Simulation summary

compound & symmetry & system & observed & theory & mean atomic volume [Å3/atom] \\
\hline
GaAl$_{3}$S$_{6}$ & #146 & - & - & DFT-PBE & 17.8 \\
rock-salt VH & #225 & - & - & DFT (LDA) & 7.3 \\
Rb$_{2}$PbSnI$_{6}$ & #123 & - & - & revPBE+D3(BJ) & 48.9 \\
GeS & #216 & - & GeS (Pnma): volume = 20.48 Å³/atom (diffraction) & optB88-vdW & 28.7 \\
BiSbAs$_{2}$O$_{8}$ & #6 & ε_[001] = +1%, uniaxial & - & rVV10 & 15.2 \\
AlN & #187 & - & AlN (P63mc): volume = 10.43 Å³/atom (diffraction) & PET-OMat-S (machine-learned potential) & 8.9 \\
Cu$_{2}$S$_{4}$TiZn & I$\bar{4}$2m, #121 & - & - & DFT-PBEsol & 18.5 \\
Bi2ScAlO6 & P4/mmm & at 2 GPa & - & DFT-PBE & 12.1 \\
HfSnO$_{4}$ & #11 & ordering with P21/m symmetry, 40% of pairs unlike & - & DFT (LDA) & 11.1 \\
ZrTiS$_{4}$ & #119 & - & - & PW91 & 22.5 \\
AgAu$_{3}$O$_{8}$ & #38 & - & - & PBE+D3(BJ) & 13.5 \\
WMo4 & Fmmm & -1% biaxial strain in the (001) plane & - & EAM (force field) & 15.5 \\